Zr2CoNi (P21/m), at 4 GPa / WC / density of electronic states g(E) within roughly 0.2 eV on either side of the Fermi level: 0.818 states/eV per atom
Na2SCl4IBr (I4, no. 79) / DFT-LDA (remark: doubtful: it includes the strain energy of another functional's geometry) / E_f: -1.03 eV atom⁻¹
Sr2AgAuCu2Si4 (C222, no. 21) / DFT (PBEsol) / volume: 18.2 Å^3/atom
Ca2Co2O5 (Ima2, no. 46) / DFT (PBEsol) (remark: not the ground state; doubtful: the cells may be in different spin or electronic states, so their differences needn't come from the stated change) / volume: 11.4 Å^3/atom [experimental value: Ca2Co2O5 (Pbcm): volume = 12.01 Å³/atom (300 K, diffraction)]
TiFeNiAl (F-43m, no. 216) / mBEEF / E_f: -0.61 eV atom⁻¹
MgRh2NiC (P4/mmm), -0.8% biaxial strain in the (110) plane / DFT (r2SCAN) / out-of-plane strain normal to (110): 0.662 %
Al7AsSb6 (R3m) / PET-MAD-S 1.6 (machine-learned potential) / bulk modulus K: 53 GPa
Mg2Al2S3Te2 (P-3m1), at 4.5 GPa / DFT-LDA / theoretical lowest direct bandgap: 2.662 eV
CsCd2BO3BrCl (R3, no. 146) / DFT (r2SCAN) / volume: 28.0 Å^3/atom
ScGaAl2N4 (P-42m) / DFT (PBEsol) / lowest optical phonon frequency at Γ (imaginary shown as negative): 206.7 1/cm / average ε∞: 5.706 / κl,avg (300 K): 65.29 W m⁻¹ K⁻¹ / lattice thermal conductivity κ⊥ (normal to c) at 300 K: 66.60 W m⁻¹ K⁻¹ / lattice thermal conductivity κL along c at 300 K: 62.66 W m⁻¹ K⁻¹ / average lattice thermal conductivity of the isotopically pure crystal at 300 K: 66.85 W m⁻¹ K⁻¹
Sc2Se3 (R-3c) / DFT (PBEsol) / volume: 23.6 Å^3/atom
CdInAlSe3Te (P1, no. 1) / DFT (r2SCAN) / unit cell dimension a: 5.887 angstrom / b: 5.966 angstrom / c-axis length: 7.098 angstrom / ρ: 5.014 g/cm^3 / average nearest-neighbour interatomic distance: 2.506 angstrom / minimum first-shell distance around Al: 2.406 angstrom
Nb4ZnSiC2 (P-6m2, no. 187) / DFT (r2SCAN) / E_f: -0.54 eV atom⁻¹
Sn2SiS2Se4 (P3m1, no. 156) / HSE06+D3(BJ) / volume: 22.1 Å^3/atom
NaGaO2 (I-42d, no. 122) / DFT (PBEsol) / lowest optical phonon frequency at Γ (imaginary shown as negative): 142.2 1/cm / average ε∞: 3.197 / n_avg (long-wavelength limit, mean over directions): 1.788 / optical birefringence (extraordinary minus ordinary): 0.028
V3Mo3Ge2Si (P-62m), on the lattice of Ti3Mo3Ge2Si / DFT-LDA / density of electronic states g(E) within roughly 0.2 eV on either side of the Fermi level: 0.615 states/eV per atom
ordered Fr2Se0.5S2.5 (Cm, no. 8) / DFT (r2SCAN) / theoretical lowest direct bandgap: 1.561 eV
Pt3Ag2Cu (P-3m1, no. 164) / r2SCAN+SOC / density of electronic states g(E) within roughly 0.2 eV on either side of the Fermi level: 0.409 states/eV per atom
K2AcLaS4 (P2/m, no. 10) / DFT (PBEsol) (remark: without LO-TO splitting) / highest-frequency Γ mode without LO–TO splitting: 251 1/cm
Ta4AuC2P (P-6m2, no. 187) / PET-OMat-S (machine-learned potential) / volume: 14.3 Å^3/atom
Na2CaZnF6 (Fm-3m, no. 225) / DFT (PBEsol) (remark: doubtful) / directionally averaged hole effective mass (harmonic mean): 1.908 m_0
RbZnCdBO3Cl2 (R3, no. 146) / evGW@r2SCAN / theoretical band gap: 6.52 eV
Ruddlesden-Popper Sr2TiO4 (I4/mmm, no. 139) / DFT (r2SCAN) / volume: 13.7 Å^3/atom [experimental value: volume = 13.58 Å³/atom (diffraction)]
Sn2Sb3As3 (Fmm2) / DFT (PBEsol) / theoretical band gap: 0.00 eV